PBEsol run on CuPt-type In₀.₅Ga₀.₅P finished: lowest zone-center optical phonon frequency (negative if imaginary) = 62.79 1/cm
HSE06@PBE run on MoS₂, two-dimensional structure, +2.4% biaxial strain in its plane finished: E_vac − E_CBM = 4.30 eV
LDA run on Zn2SeTe (space group P3m1) finished: electron band mass = 0.09 m₀
PET-OMat-S (machine-learned potential) run on ZnHg₂Te₃ (space group No. 5), -1% biaxial strain in the (100) plane finished: lowest zone-center optical phonon frequency (negative if imaginary) = 26.00 1/cm
LDA run on ordered Mg₀.₂₅Zn₀.₇₅O (space group No. 8), at 7.5 GPa finished: average volume per atom = 10.9 Å³ per atom
LDA run on AlGaIn₂As₄ (space group No. 115) finished: average volume per atom = 24.7 Å³ per atom
PET-OMat-S (machine-learned potential) run on PbSi5C6 (space group P3m1), -1.2% biaxial strain in the (0001) plane finished: strain-induced change in total energy = 4.614 meV atom⁻¹, ⟨σ_∥⟩ (tension positive) = -5.455 GPa
PBE run on Pt₃Ir₃Ti₂B₂ (space group No. 99), at 3 GPa finished: average volume per atom = 14.4 Å³ per atom
PBEsol run on CoSb₃ skutterudite finished: average volume per atom = 22.7 Å³ per atom; vs experiment: volume = 23.05 Å³/atom (diffraction)
PBEsol run on ZrO₂ (space group No. 137), -1.5% biaxial strain in the (001) plane finished: lattice parameter along the a axis = 3.533 Å, c = 5.212 Å, ρ_calc = 6.290 g/cc, mean nearest-neighbor separation = 2.062 Å, shortest O nearest-neighbour distance = 2.062 Å, longest O bond length in the first coordination shell = 2.062 Å; vs experiment: unstrained ZrO2 (tetragonal, P42/nmc): a = 5.11 Å (face-centred fluorite-type cell), density = 6.1 g/cm³ (high-temperature form)
PBE run on BiPdLaSb (space group No. 129) finished: lowest zone-center optical phonon frequency (negative if imaginary) = 21.74 1/cm
PBE run on CuGaAsBr (space group I212121), -2.25% uniaxial strain along [100] finished: average volume per atom = 24.8 Å³ per atom
PBE+U run on Li5V8O16 (space group P-1) finished: calculated k-mesh bandgap (can be wider than the actual bandgap, values under 0.1 eV given as 0) = 0.74 eV
PBEsol run on AgNaH₂O₂ (space group No. 28) finished: electron band mass = 0.65 m₀
MACE-MPA-0+D3(BJ) (machine-learned potential) run on ZrCaO₃ (space group No. 148) finished: Voigt–Reuss–Hill shear modulus = 52.95 GPa, E_VRH = 138.7 GPa, energy per atom referenced to the Pm3̄m structure = -188.5 meV atom⁻¹, ν_H = 0.309, longitudinal wave velocity of the polycrystalline aggregate = 6.687 km/s, shear sound speed (polycrystalline) = 3.513 km/s; vs experiment: ZrCaO3 (Pnma): Young's modulus = 180 GPa (ceramic)
PBE run on Ga₃GdO₆ (space group No. 12) (remark: without LO-TO splitting) finished: highest Γ-point phonon frequency = 734 1/cm
LDA run on NiCo₃Si₈ (space group No. 47) finished: density of states N(E) averaged over approximately E_F ± 0.4 eV = 0.266 states/eV per atom
PBEsol run on ReMoV₂S₈, two-dimensional structure, +1.5% uniaxial strain in its plane, at right angles to a shortest lattice vector finished: work function = 5.86 eV
PBE run on ordered Ta₀.₅Nb₀.₅N (space group No. 187), +3.6% uniaxial strain along [1-100] finished: average volume per atom = 11.2 Å³ per atom
PBE run on Hf₂Sb (space group No. 129) finished: density of states N(E) averaged over approximately E_F ± 0.4 eV = 0.685 states/eV per atom
rVV10 run on CdPbTe₂ (space group No. 123) finished: Fermi velocity averaged over the Fermi surface = 4.570 10⁵ m/s
PBEsol run on Ti₃HfCN (space group No. 38), -2% uniaxial strain along [100] finished: longest C bond length in the first coordination shell = 2.224 Å, mean transverse normal strain = 0.447 %
PBEsol run on orthorhombic Cu₃Ba₂YO₇, -3% biaxial strain in the (010) plane finished: density of states N(E) averaged over approximately E_F ± 0.4 eV = 0.335 states/eV per atom, strain-induced change in total energy = 15.94 meV atom⁻¹, ⟨σ_∥⟩ (tension positive) = -6.934 GPa
PW91 run on GeBiSbS₄, two-dimensional structure, +1.6% biaxial strain in its plane (remark: doubtful) finished: work function = 5.97 eV